Formula  Symmetry  Case  observed  Theory  Remark  Result
TiAl₂NbCo₈  #156  -  -  PET-OMat-S (machine-learned potential)  -  enthalpy of formation -0.28 eV atom⁻¹
SnGeSi2O8  P1  -0.8% uniaxial strain along [001]  -  rigid-ion Morse (force field)  -  volume 17.9 A^3/atom
In₃GaP₃Bi  #25  -  -  r2SCAN  -  density of states within about 0.2 eV of the Fermi energy 0.032 states/eV per atom
BaSrBi  #139  -2% isotropic strain within the (001) plane  -  PBEsol  -  total energy per atom referenced to zero strain 3.064 meV per atom; mean in-plane stress σ_∥ (positive = tensile) -0.728 GPa
Pb₂MgS₂Se  #164  biaxially strained by +3% in the (0001) plane, cell otherwise fixed  -  PBEsol  -  lowest zone-centre optic mode frequency (negative when imaginary) 44.40 cm^-1
Hf₂TiS₅Se  -  ultrathin sheet  -  SCAN  -  VBM depth below vacuum 6.25 eV
LaSbN₂Cl₂  #25  at the lattice parameters of LaSbN₂Br₂  -  PBE+D4  -  calculated band gap 0.00 eV
SbAlNP  #156  -  -  PET-OMat-S (machine-learned potential)  -  lowest zone-centre optic mode frequency (negative when imaginary) 110.1 cm^-1
AgGaTe₂  #160  -  AgGaTe2 (chalcopyrite, I-42d): density = 6.05 g/cm³ (X-ray)  rev-vdW-DF2  -  a-axis lattice constant 4.256 Å; unit-cell edge length c 19.39 Å; theoretical density 7.088 g cm⁻³; mean distance to the closest neighbouring atom 2.819 Å
cubic CsPbI₃  -  -  CsPbI3 (Pnma): volume = 44.51 Å³/atom (295 K, diffraction)  MACE-MPA-0 (machine-learned potential)  -  volume 52.7 A^3/atom
Mg₂STe  #123  P = 4 GPa  -  PBEsol  -  m_e* 0.26 mₑ
bcc Fe  Im-3m  -  saturation moment per atom = 2.22 μB (magnetization)  r2SCAN  -  magnetic moment 2.62 Bohr magnetons per atom
Mn₂CoSn  #216  -  -  PBE  -  enthalpy of formation 0.12 eV atom⁻¹
TiNb₃Ru₈Al₄  #166  +2.4% isotropic strain within the (0001) plane  -  MS2  -  density of states within about 0.4 eV of the Fermi energy 0.259 states/eV per atom; total energy per atom referenced to zero strain 22.03 meV per atom; mean in-plane stress σ_∥ (positive = tensile) 9.966 GPa
L12 TiPt₃  #221  -  volume = 14.80 Å³/atom (diffraction)  r2SCAN  -  volume 15.1 A^3/atom
SnSiO₄  #141  -  -  PBE  -  volume 11.0 A^3/atom
GeSi₂O₆  #5  +1% isotropic strain within the (100) plane  -  LDA  doubtful  hole effective mass m_h* harmonically averaged over directions 3.640 mₑ
Al₂B₃N₅  #8  -  -  PBEsol  -  volume 8.8 A^3/atom
Sr₃Mn₂O₈  #166  at the lattice parameters of Ba₃Mn₂O₈  -  PBEsol+U  -  largest local magnetic moment (spin contribution) 1.921 μB
AuAg₂  #139  -  -  PBEsol  -  enthalpy of formation -0.01 eV atom⁻¹
VTa₂NbN₄  #156  P = 1.5 GPa  -  r2SCAN  -  relative volume change -0.610 %
ScAlO3  R32  +0.75% biaxial strain in the (11-20) plane  -  PBEsol  -  m_e* 1.73 mₑ
PdNi3Ge2Si2  Pm  at 7.5 GPa  -  PBEsol  -  longest Pd–neighbour distance in the first coordination sphere 2.941 Å; relative volume change -4.071 %
FeZnAsCl  #8  +2.4% isotropic strain within the (001) plane  -  LDA  doubtful  density of states within about 0.4 eV of the Fermi energy 0.922 states/eV per atom